Task: estimate the PBEsol result for NaCl-type cesium bromide.
Answer: average volume per atom 46 Å³/atom

Experimentally, ZnCa2N2 (I4/mmm) at ambient pressure has a volume of 16.26 Å³/atom (diffraction).
Task: estimate the PBEsol result for ZnCa$_2$N$_2$ (space group I4/mmm) (at 16 GPa).
Answer: average volume per atom 14 Å³/atom

When CuGaSe2 (I-42d) is measured, the volume is 21.76 Å³/atom (293 K, diffraction).
Task: estimate the PBEsol result for chalcopyrite copper gallium diselenide.
Answer: average volume per atom 22 Å³/atom

Measurements on Si (Fd-3m) at ambient pressure find a volume of 20.02 Å³/atom (diffraction).
Q: What does EDIP (force field) give for hexagonal diamond silicon (at 8 GPa)?
A: The average volume per atom is 19 Å³/atom.

Task: estimate the Stillinger-Weber (force field) result for ordered ZnS$_{0.5}$Te$_{0.5}$ (space group R3m) (uniaxial [0001] strain of -1%).
Answer: average volume per atom 24 Å³/atom

In the lab, SrS (Fm-3m) shows a volume of 27.14 Å³/atom (diffraction).
Q: What does PBEsol give for rock salt strontium sulfide?
A: The average volume per atom is 27 Å³/atom.

Task: estimate the EAM (force field) result for PtMo$_2$Ti (space group P4$_2$/mmc).
Answer: average volume per atom 16 Å³/atom

Task: estimate the SevenNet-l3i5 (machine-learned potential) result for MoVNb (space group I4mm).
Answer: average volume per atom 16 Å³/atom

Task: estimate the PBE result for cubic Laves phase Pt$_2$Ca.
Answer: average volume per atom 19 Å³/atom

Q: What does AM05 give for ZrPdSi (space group F-43m)?
A: The average volume per atom is 18 Å³/atom.

Q: What does PBEsol give for ordered In$_{0.5}$Ga$_{0.5}$N (space group P3m1)?
A: The average volume per atom is 13 Å³/atom.

Q: What does PBEsol give for Heusler HfNi2Al (space group Fm-3m)?
A: The average volume per atom is 14 Å³/atom.